First-principles data

## ordered Mg₀.₅Cd₀.₅Te (P3m1), (11-20) face, t_film = 9.2 Å
LDA results
electron affinity (EA): 3.93 eV

## galena (lead sulfide), (001) face, t_film = 15.0 Å
AM05 results
electron affinity (EA): 3.51 eV
experimental value: PbS (Fm-3m): electron affinity = 4.6 eV (300 K)

## diamond-cubic germanium, (110) face, 4.0-Å-thick slab passivated with hydrogen
PBE+D3(BJ) results
electron affinity (EA): 3.13 eV

## strontium hydride (Fm-3m), (111) face, t_film = 10.2 Å
PBEsol results
electron affinity (EA): 2.69 eV

## Bi₂Se₂Te, neutral Te vacancy defect in a sheet, 35-atom supercell
rSCAN results
electron affinity (EA): 4.84 eV

## Sb2Te3 (R-3m), sheet, 2 layers
HSE06 results
electron affinity (EA): 4.24 eV

## hafnium carbide (P6₃/mmc), (0001) face, t_film = 11.6 Å
PBEsol results
electron affinity (EA): 3.78 eV

## aluminum nitride (F-43m), (110) face, t_film = 9.3 Å
PBEsol results
electron affinity (EA): 3.03 eV
experimental value: AlN (phase not stated): electron affinity = 1.9 eV (clean surface, approximate)

## titanium dioxide (Pnma), (001) face, t_film = 4.5 Å
rSCAN results
electron affinity (EA): 4.22 eV
experimental value: TiO2 (phase not stated): electron affinity = 3.9 eV

## ordered CdSe₀.₅Te₀.₅ (P3m1), (11-20) face, t_film = 13.3 Å
PBE results
electron affinity (EA): 4.20 eV

## Mo2SSe3 (P2/m), sheet, 2 layers
HSE06@PBE results
electron affinity (EA): 3.87 eV

## monoclinic indium niobate, (001) face, t_film = 5.2 Å
PBE0@PBE results
electron affinity (EA): 3.44 eV

## β-gallium(II) sulfide (P6₃/mmc), atomically thin sheet, N = 2 layers
HSE06 results
electron affinity (EA): 3.65 eV

## Sb2Se2Te (R3m), sheet, 3 layers
rev-vdW-DF2 results
remark: doubtful
electron affinity (EA): 5.61 eV

## Al₂GaP₃ (I-4m2), (100) face, t_film = 5.8 Å
HSE06@PBE results
electron affinity (EA): 4.94 eV

## AlGa₂In₃P₆ (C2), (100) face, t_film = 18.0 Å
PBE results
electron affinity (EA): 3.99 eV

## ordered GaTe₀.₅Se₀.₅ (R3m), atomically thin sheet, N = 3 layers
r2SCAN results
remark: doubtful
electron affinity (EA): 3.73 eV

## lanthanum tantalate (P2/c), (010) face, t_film = 17.0 Å
r2SCAN results
electron affinity (EA): 2.63 eV

## gamma-lithium aluminate, (001) face, t_film = 7.8 Å
WC results
electron affinity (EA): 2.64 eV

## arsenic, atomically thin sheet
MS2 results
electron affinity (EA): 3.73 eV

## cinnabar-type cadmium telluride, (10-10) face, t_film = 9.1 Å
PBE+D3(BJ) results
electron affinity (EA): 4.33 eV
experimental value: CdTe (F-43m): electron affinity = 4.28 eV

## ZnCl2 (Pna21), (100) surface, 6.4 Å film
PBE results
electron affinity (EA): 2.97 eV

## MgCdZn2S4 (P3m1), (11-20) surface, 7.8 Å film
r2SCAN results
electron affinity (EA): 3.42 eV

## ordered In₀.₈Ga₀.₂P (R3m), (11-20) face, t_film = 4.1 Å
HSE06+D3(BJ)-ATM results
electron affinity (EA): 3.38 eV

## 4H-CdI2 (P63mc), sheet, 2 layers
r2SCAN+rVV10 results
electron affinity (EA): 3.86 eV

## Al4PN3, sheet
HSE06 results
electron affinity (EA): 2.81 eV

## PbS₂Sn (Amm2), (010) face, t_film = 4.1 Å
r2SCAN results
electron affinity (EA): 3.55 eV

## beta-Sn3N4 (P63/m), (0001) surface, 8.6 Å film
PBE results
electron affinity (EA): 5.52 eV

## antimony trisulfide (R-3m), atomically thin sheet, thickness 1 layer
HSEsol results
electron affinity (EA): 5.04 eV

## Mg4ZnO5 (Immm), (001) surface, 22.1 Å film
PBEsol+D3(BJ) results
electron affinity (EA): 2.39 eV

## Ga₃S₂Se (C2/m), atomically thin sheet, N = 3 layers
r2SCAN+rVV10 results
electron affinity (EA): 3.88 eV

## chromium sulfide bromide (Pmmn), atomically thin sheet, N = 2 layers
LDA results
electron affinity (EA): 5.64 eV